Calculated properties

Formula	Symmetry	Case	expt.	Method	Remark	Result
AgIn31S32	No. 8	-	-	r2SCAN	-	modulus of elasticity in shear 18 GPa; Young's modulus of elasticity 45 GPa
TlCu4S3	No. 123	-	-	r2SCAN	-	E_form -0.30 eV per atom
Sc5Au4Tl	No. 123	-	-	r2SCAN	−1.63 eV and −1.68 eV on other faces	CO adsorption energy (r2SCAN) -3.91 eV
CaB12	Fm-3m	-	-	r2SCAN+rVV10	-	E_form -0.15 eV per atom
orthorhombic triiron boride	-	-	-	r2SCAN	-	atomic volume 9.9 Å³ per atom
Ag8PtIn7Te8Se8	P1	(111) surface	-	r2SCAN+rVV10	-	surface formation energy 0.41 J m-2
Ag2In2TeSe3 (001) surface	No. 5	-	-	r2SCAN+rVV10	-	surface formation energy 0.43 J m-2
La3Pt8Ga3	No. 58	-	-	r2SCAN+rVV10	-	calculated density 13.64 g/cm3; energy relative to competing phases 30 meV per atom; atomisation energy per atom 6.07 eV per atom; DOS(EF) 0.35 per eV per atom
ZnInAsTe (01-18) surface	No. 160	-	-	r2SCAN+rVV10	-	surface formation energy 0.58 J m-2
Ag2CdSiS4	Pmn21	-	band gap = 2.56 eV (powder, diffuse reflectance)	HSE06	-	calculated minimum direct band gap 2.23 eV
WS2 (tungsten(IV) sulfide)	No. 194	-	band gap = 1.35 eV (layer-type)	HSE06+D3	-	calculated energy band gap 1.29 eV
Zr2TcIn	P4/mmm	(001) surface	-	RPBE	-	energy of nitrogen adsorption with the revised Perdew–Burke–Ernzerhof (RPBE) functional -2.28 eV
PbSb2Te4	No. 166	-	-	HSE06	-	atomic volume 33.8 Å³ per atom
AgZn2AlSe4	No. 82	-	-	r2SCAN+rVV10	-	calculated energy band gap 1.55 eV
Ga2SnO4	No. 40	-	-	derived from the study of a defect (r2SCAN, against HSE06's band edges), and from the study of self-trapping (r2SCAN, with the carrier's self-interaction removed)	-	energy cost of replacing a hole with a proton -0.07 eV
NaMnAsO4	No. 62	-	-	r2SCAN+rVV10	-	maximum atomic magnetic moment μ_max 4.15 Bohr magnetons; saturation magnetization 0.00 T; ferromagnetic stabilization energy relative to the lowest competing magnetic order -24 meV per magnetic atom